First-principles data

GGA-PBEsol run on ZnNa2Br4 (space group Pnma) finished: V/N = 29.5 Å^3/atom [lab value: volume 29.81 Å³/atom (diffraction)]
MACE-MPA-0 (machine-learned potential) run on In2MgGeO6 (space group P-6m2) (remark: without LO-TO splitting) finished: highest-frequency Γ mode without LO–TO splitting = 731 cm^-1
GGA-PBEsol run on L12 Ni3Pt, on the lattice of PtCu3 finished: total magnetic moment per atom = 0.65 Bohr magnetons per atom [lab value: unstrained Ni3Pt (Cu3Au type, Pm-3m): saturation moment per atom 0.415 μB (0 K, ordered state)]
SCAN run on In2BiSbTe6, free-standing 2D crystal, +2% uniaxial strain along a shortest lattice vector, other dimensions held finished: conduction band minimum below the vacuum level = 5.25 eV